{"compound": "Ga4B2As5Sb", "space_group": "P3m1", "method": "PBE0", "calculated direct gap E_g,dir [eV]": 1.130}
{"compound": "FrLuSe2", "space_group": "R-3m", "method": "r2SCAN+D3(BJ)-ATM", "calculated direct gap E_g,dir [eV]": 2.428}
{"compound": "diindium pentatelluride", "space_group": "C2/m", "system": "ε_[010] = +2.25%, uniaxial", "method": "LDA", "calculated direct gap E_g,dir [eV]": 0.911}
{"compound": "BAl4As4Sb", "space_group": "I-4m2", "system": "shear strain of +4.5% between the [100] and [001] directions", "method": "r²SCAN", "calculated direct gap E_g,dir [eV]": 0.601}
{"compound": "3R-molybdenum ditelluride", "method": "PBE0", "calculated direct gap E_g,dir [eV]": 2.132, "measured": "MoTe2 (P63/mmc): smallest direct gap 1.03 eV (room-temperature photoluminescence)"}
{"compound": "Mg2Cd3Se2Te3", "space_group": "Imm2", "system": "under an applied pressure of 2 GPa", "method": "B3PW91", "calculated direct gap E_g,dir [eV]": 2.351}
{"compound": "AuGaS2", "space_group": "I-42d", "method": "HSE06", "calculated direct gap E_g,dir [eV]": 1.002}
{"compound": "Cs2GeF2Cl4", "space_group": "I4/mmm", "system": "under biaxial strain of +2% in the (001) plane", "method": "r²SCAN", "calculated direct gap E_g,dir [eV]": 3.758}
{"compound": "CdZn2In2O6", "space_group": "R3m", "method": "r2SCAN+rVV10", "calculated direct gap E_g,dir [eV]": 0.846}
{"compound": "Ag3LuBr6", "space_group": "R3", "system": "lattice parameters set to Na3LuBr6 values", "method": "PBEsol", "calculated direct gap E_g,dir [eV]": 1.988}
{"compound": "Ga3P2Sb", "space_group": "I-4m2", "system": "at 1.5 GPa", "method": "DD-PBE0", "calculated direct gap E_g,dir [eV]": 0.938, "measured": "Ga3P2Sb (alloy, F-43m): band gap 1.7 eV (film, spectroscopic ellipsometry)"}
{"compound": "2H-CuGaO2", "space_group": "P63/mmc", "method": "WC", "calculated direct gap E_g,dir [eV]": 1.667, "measured": "CuGaO2 (Pna21): band gap 1.47 eV (powder, diffuse reflectance absorption edge)"}
{"compound": "BeZnS2", "space_group": "R3m", "system": "under biaxial strain of -0.8% in the (0001) plane", "method": "DD-RSH-CAM", "calculated direct gap E_g,dir [eV]": 5.066}
{"compound": "KSnSb", "space_group": "R3m", "method": "HSE12s", "calculated direct gap E_g,dir [eV]": 0.787}
{"compound": "CuNbO3", "space_group": "C2/m", "system": "under biaxial strain of +1% in the (001) plane", "method": "HSE06", "calculated direct gap E_g,dir [eV]": 2.376, "E_strain [meV/atom]": 1.052, "average in-plane normal stress (+ tensile, − compressive) [GPa]": 1.233, "measured": "unstrained CuNbO3 (C2/m): smallest direct gap 2.09 eV (powder, diffuse reflectance)"}
{"compound": "K3AuC4N4", "space_group": "R3c", "method": "GW (G₀W₀@r2SCAN)", "calculated direct gap E_g,dir [eV]": 7.070}